When the neutral Mo vacancy (V(Mo)) (next to 6 Te) in MoSeTe (space group P-6m2) (vs. pure elements, 24 atoms/cell) is calculated with rev-vdW-DF2, the formation energy is 2.78 eV.

We ran MS2 on Sn substituting for Ga in YGa2 (space group P6/mmm) (25% Sn) and found that its density of states N(E) averaged over approximately E_F ± 0.4 eV is 0.344 states/eV per atom.

We ran DFT-PBE on the (110) surface of MgSnP2 (space group I-42d) (8.4 Å film) and found that its calculated E_g^dir is 1.261 eV.

We ran DFT-r2SCAN on a Cl-on-N substitution (Cl(N)) (next to 2 Hf and 4 Zr) in HfZr3N4 (space group Imm2) (12.5% Cl substitution) and found that its density of states N(E) averaged over approximately E_F ± 0.4 eV is 0.322 states/eV per atom.

When a neutral Cd antisite on the Te site (Cd(Te)) in hexagonal cadmium telluride (36-atom host supercell) is calculated with DFT-PBE (remark: doubtful), the total magnetic moment per cell is 0.246 Bohr magnetons and the maximum local spin moment is 0.017 Bohr magnetons.

We ran DFT-PBEsol on the (10-10) face of w-boron nitride (space group P6_3mc) (6.6-Å-thick slab) and found that its surface energy γ is 0.38 J/m².

When Al2AsPO8 (space group I-4) is calculated with DFT-PBEsol, the formation energy referenced to the I-4 phases of AlAsO4 and AlPO4 is 1.360 meV/atom.

When a B-on-Si substitution (B(Si)) in Ge3Si3N8 (space group R3) (on 1 of 6 sublattice sites) is calculated with SevenNet-0 (machine-learned potential), the substitution energy E_sub is 2.54 eV.

We ran optB88-vdW on the (100) face of LaFe2Ge2 (space group I4/mmm) (8.2-Å-thick slab) (remark: doubtful: it includes the strain energy of another functional's geometry) and found that its surface energy γ is 1.83 J/m².

We ran DFT-r2SCAN on the (001) face of eta-AuSn4 (space group Ccce) (9.8-Å-thick slab) and found that its density of states N(E) averaged over approximately E_F ± 0.2 eV is 0.396 states/eV per atom.

When Pb3CdSn2Te3Se3 (space group Amm2) is calculated with WC (remark: doubtful: it includes the strain energy of another functional's geometry), the formation energy referenced to the Cmmm phases of Pb3CdSn2Te6 and Pb3CdSn2Se6 is 23.43 meV/atom.

We ran PBE+D3 on a neutral S vacancy in Ga4Se3S (space group P3m1) (32-atom cell, from the pure elements) (remark: doubtful: it includes the strain energy of another functional's geometry) and found that its formation energy is 3.30 eV.

We ran PBE+D3 on a freestanding sheet of SnSSe (space group P3m1) (3-layer) (remark: doubtful) and found that its ionization potential (IP) is 6.01 eV.

When β-silicon nitride is calculated with HSEsol, the calculated E_g^dir is 5.836 eV. Experimentally, Si3N4 (γ, spinel, Fd-3m) has a band gap of 5.05 eV.

We ran DFT-PBEsol on the (11-20) face of ferroelectric lithium tantalate (space group R3c) (10.3-Å-thick slab) and found that its calculated energy gap is 3.42 eV. In experiments on bulk LiTaO3 (R3c), the band gap is 4.53 eV (powder, diffuse reflectance).

When Si substituting for C in LaNiC2 (space group Amm2) (1 in 16) is calculated with DFT-PBE, the density of states N(E) averaged over approximately E_F ± 0.4 eV is 0.435 states/eV per atom.

When lithium indium telluride (space group P3m1) is calculated with HSE06+D3(BJ), the calculated E_g^dir is 0.692 eV. As measured, LiInTe2 (tetragonal, I-42d) has a band gap of 1.5 eV (direct).

We ran DFT-PBEsol on the (010) face of Ga3AlPAs3 (space group Cm) (9.9-Å-thick slab) and found that its electron affinity (EA) is 4.40 eV.

We ran DFT-PBE on the (010) face of TiW (space group Cmmm) (6.8-Å-thick slab) and found that its surface energy γ is 2.46 J/m².

When orthorhombic nickel germanide is calculated with r²SCAN+rVV10, the density of states N(E) averaged over approximately E_F ± 0.2 eV is 0.292 states/eV per atom.

When the (11-20) face of PtAu (space group P-6m2) (6.9-Å-thick slab) is calculated with DFT-PBE (remark: doubtful: it includes the strain energy of another functional's geometry), the surface energy γ is 1.32 J/m².

We ran DFT-PBE on the neutral O vacancy (V(O)) in Ti2N2O (space group Cmc2_1) (30-atom host supercell) and found that its average displacement of first-nearest-neighbor atoms away from the defect site is -0.082 Å and its largest host-atom relaxation distance is 0.200 Å.

We ran DFT-HSE06 on a Cd-on-In substitution (Cd(In)) (next to 1 In and 3 Se) in In2SeS (space group P-6m2) (on 1 of 16 sublattice sites) and found that its calculated ε(lowest unoccupied) − ε(highest occupied) is 0.000 eV.

We ran PBE0@PBE on S substituting for F in rutile MgF2 (space group P42/mnm) (under +1.5% of biaxial strain in the (001) plane, 1 in 16) (remark: doubtful) and found that its calculated largest gap near E_F is 3.409 eV. In experiments on undoped MgF2 (P42/mnm), the band gap is 12.2 eV.

When the (010) face of alumotantite (aluminum tantalate) (5.7-Å-thick slab) is calculated with DFT-PBE, the ionization potential (IP) is 7.48 eV.

We ran LAK on cubic rubidium sulfide and found that its calculated largest gap near E_F is 2.256 eV and its calculated ε(lowest unoccupied) − ε(highest occupied) is 2.256 eV.

When CuAg4Al (space group Pm) is calculated with PET-MAD-S 1.6 (machine-learned potential), the VRH shear modulus G is 24.07 GPa, the VRH-averaged elastic modulus E is 66.54 GPa and the largest normal-mode wavenumber at the simulation cell's Brillouin-zone center is 241.3 cm^-1.

We ran PBE+D3(BJ) on a sheet of 1T-PtSe2 (space group P-3m1) (5 layers) and found that its density of states N(E) averaged over approximately E_F ± 0.2 eV is 0.203 states/eV per atom.

When Fe2GeSi (space group P-6m2) is calculated with DFT (LDA), the magnetic moment is 0.59 μB per atom. Measurements on FeSi0.5Ge0.5 (alloy, cubic FeSi type, P213) find a saturation moment per atom of 0.1 μB (polycrystal, 5 K, spontaneous moment, SQUID magnetometry).

When nickel(III) oxide (space group R-3c) is calculated with DFT-PBE, the electronic density of states at the Fermi level N(E_F) is 0.668 states/eV per atom, the spin polarization near E_F is -12.04 % and the maximum local spin moment is 0.403 Bohr magnetons.

We ran DFT (LDA) on the (110) face of half-Heusler ScNiSb (10.7-Å-thick slab) and found that its electron affinity (EA) is 3.80 eV.

We ran PBEsol+D3(BJ) on indium antimonide-I (remark: doubtful: it includes the strain energy of another functional's geometry) and found that its formation enthalpy is 0.02 eV atom⁻¹. In the lab, it shows a formation enthalpy of -30.5 kJ/mol (cubic, 298 K).